Computed values

PET-OMat-S (machine-learned potential) gives rhombohedral B2BiFeO6 in R-3 (using the YFeB2O6 cell parameters) (remark: without LO-TO splitting) an ω_max(Γ) of 1236 1/cm.
PBEsol predicts that monoclinic As4MgSn2Zn in Pc (remark: without LO-TO splitting) has an ω_max(Γ) of 294 1/cm.
r2SCAN+D3(BJ) predicts that 2H-tungsten diselenide in P63/mmc (applied [1-100]–[11-20] shear of +2.25%) (remark: without LO-TO splitting) has an ω_max(Γ) of 311 1/cm. Experimentally, unstrained WSe2 (P63/mmc) has a highest zone-centre phonon of 310 cm⁻¹ (resonant Raman scattering).
PET-OMAD-S (machine-learned potential) gives trigonal Hf2O in P-3m1 (remark: without LO-TO splitting) an ω_max(Γ) of 431 1/cm.
B3LYP predicts that monoclinic BIMg2N2 in C2/c (remark: without LO-TO splitting) has an ω_max(Γ) of 1703 1/cm.
LDA gives ScAgPtZn in F-43m (remark: without LO-TO splitting) an ω_max(Γ) of 249 1/cm.
GFN1-xTB (tight binding) predicts that orthorhombic MoSe4Zr in Pmmn (remark: doubtful: it relaxed to a cell whose proportions differ from the given one's by over 8%; without LO-TO splitting) has an ω_max(Γ) of 251 1/cm.
HSE06 predicts that hexagonal MgTi5 in P-6m2 (at 5 gigapascals) (remark: without LO-TO splitting) has an ω_max(Γ) of 308 1/cm.
rVV10+SOC predicts that tetragonal Ba2HfS2Se2 in I4/mmm (-1.2% isotropic strain within the (001) plane) (remark: without LO-TO splitting) has an ω_max(Γ) of 366 1/cm.
PBEsol gives rhombohedral In4MgO8Zn in R3m (remark: without LO-TO splitting) an ω_max(Γ) of 636 1/cm.
PBEsol gives RuCu8 in I4/mmm (remark: without LO-TO splitting) an ω_max(Γ) of 239 1/cm.
r²SCAN gives In3S2 in R-3m (on the lattice of Sc3S2) (remark: without LO-TO splitting) an ω_max(Γ) of 219 1/cm.
LDA gives L12 Pd3Sn in Pm-3m (remark: without LO-TO splitting) an ω_max(Γ) of 214 1/cm.
HISS predicts that TiTaAgAl in Pmmm (remark: without LO-TO splitting) has an ω_max(Γ) of 310 1/cm.
r²SCAN gives tetragonal AlAs2In2N in I-4m2 (+0.5% isotropic strain within the (001) plane) (remark: without LO-TO splitting) an ω_max(Γ) of 427 1/cm.
r2SCAN+D3(BJ) predicts that monoclinic As8GeSe8Sn7 in P2 (at 2 gigapascals) (remark: without LO-TO splitting) has an ω_max(Γ) of 293 1/cm.